Simulation summary

vdW-DF-cx run on wurtzite aluminum phosphide(10-10) surface (P63mc, no. 186), film 13.5 angstroms in thickness finished: ionization potential = 5.76 eV
PBEsol+D3(BJ) run on ordered GaSe0.25S0.75 (Cm, no. 8), two-dimensional crystal, 2 ML (remark: doubtful) finished: ionization potential = 5.78 eV
GGA-PBE run on Ga3As2Sb(010) surface (Imm2, no. 44), film 18.8 angstroms in thickness finished: ionization potential = 4.58 eV
GGA-PBE run on Ba3P4 (Fdd2), (010) surface, 18.3 Å film finished: ionization potential = 2.84 eV
r²SCAN run on Cs2PtH3F3(110) surface (Fmm2, no. 42), film 6.2 angstroms in thickness finished: ionization potential = 5.69 eV
GGA-PBEsol run on InAlO3 (R3c), (11-20) surface, 5.2 Å film finished: ionization potential = 6.48 eV
HSE06@PBE run on bismuth selenochloride (BiSeCl) (Pnma, no. 62), (010) surface, film 6.2 angstroms in thickness finished: ionization potential = 6.26 eV
PW91 run on antifluorite magnesium germanide(111) surface (Fm-3m, no. 225), film 18.4 angstroms in thickness finished: ionization potential = 3.26 eV
PBE+D3 run on InGa2As3(010) surface (Imm2, no. 44), film 6.2 angstroms in thickness finished: ionization potential = 4.89 eV
optB88-vdW run on palladium selenite (PdSeO3) (P21/m, no. 11), two-dimensional crystal, number of layers: 1 finished: ionization potential = 5.34 eV
r2SCAN+rVV10 run on Ga2AlAsSb2(010) surface (Imm2, no. 44), film 8.6 angstroms in thickness finished: ionization potential = 4.92 eV
GGA-PBEsol run on silica (SiO2) (C2221, no. 20), (110) surface, film 4.4 angstroms in thickness finished: ionization potential = 8.38 eV [experiment: SiO2 (amorphous): ionisation energy = 9.4 eV]
optB86b-vdW run on PbCdSSe(11-20) surface (R3m, no. 160), film 8.2 angstroms in thickness finished: ionization potential = 5.02 eV
HSEsol run on Pb4SnS4Se(100) surface (I4mm, no. 107), film 6.4 angstroms in thickness finished: ionization potential = 4.81 eV
LAK run on trigonal tellurium(0001) surface, film 11.9 angstroms in thickness finished: ionization potential = 5.19 eV [experiment: Te (P3121): ionisation energy = 4.9 eV (sum of gap and electron affinity)]
GGA-PBEsol run on BaCuO2 (Cmcm), (001) surface, 8.0 Å film finished: ionization potential = 3.69 eV
r2SCAN+D3(BJ) run on InGaPAs(11-20) surface (R3m, no. 160), film 10.4 angstroms in thickness finished: ionization potential = 5.29 eV
HSE06@PBE run on 2H-WSSe, two-dimensional crystal, 3 ML (remark: doubtful) finished: ionization potential = 3.85 eV
HSEsol run on orthorhombic stannous fluoride(001) surface, film 12.3 angstroms in thickness finished: ionization potential = 6.39 eV
vdW-DF-C09 run on barium zincate (BaZnO2) (P3121, no. 152), (10-10) surface, film 11.9 angstroms in thickness finished: ionization potential = 3.66 eV
HSE06@PBE run on zinc-blende ZnSe(110) surface, film 10.0 angstroms in thickness finished: ionization potential = 6.35 eV [experiment: ionisation energy = 6.82 eV ((110) face)]
rev-vdW-DF2 run on alpha-MoO3 (Pnma), sheet, 2 layers finished: ionization potential = 8.67 eV [experiment: MoO3 (Pnma): ionisation energy = 9.5 eV]
GGA-PBE run on CdHg2S3(11-20) surface (P3m1, no. 156), film 4.2 angstroms in thickness finished: ionization potential = 5.73 eV
LDA run on WO2 (P63/mmc), sheet, 2 layers finished: ionization potential = 6.53 eV
HSE06@PBE run on Li2NbBiO6(11-20) surface (R-3, no. 148), film 7.8 angstroms in thickness finished: ionization potential = 8.35 eV
r²SCAN run on HfSSe (Cm, no. 8), two-dimensional crystal, number of layers: 1 finished: ionization potential = 6.02 eV
r²SCAN run on chalcopyrite silver gallium selenide(110) surface, film 6.3 angstroms in thickness finished: ionization potential = 5.94 eV
rev-vdW-DF2 run on alpha-GeSe (Pnma), sheet, 4 layers finished: ionization potential = 4.79 eV [experiment: GeSe (orthorhombic layered, Pnma): ionisation energy = 5.48 eV (XPS)]
HSE06@PBE run on rock-salt rubidium chloride(001) surface (Fm-3m, no. 225), film 13.4 angstroms in thickness finished: ionization potential = 7.02 eV
PBE0@PBE run on ordered Ge0.5Si0.5O2(100) surface (Cmmm, no. 65), film 12.3 angstroms in thickness finished: ionization potential = 9.83 eV
GGA-PBE run on HT-clinoenstatite magnesium metasilicate(001) surface, film 5.0 angstroms in thickness finished: ionization potential = 5.75 eV
PBE+D3(BJ) run on 2H-gallium arsenide(11-20) surface, film 6.1 angstroms in thickness finished: ionization potential = 5.32 eV [experiment: GaAs (phase not stated): ionisation energy = 5.47 eV (photothreshold)]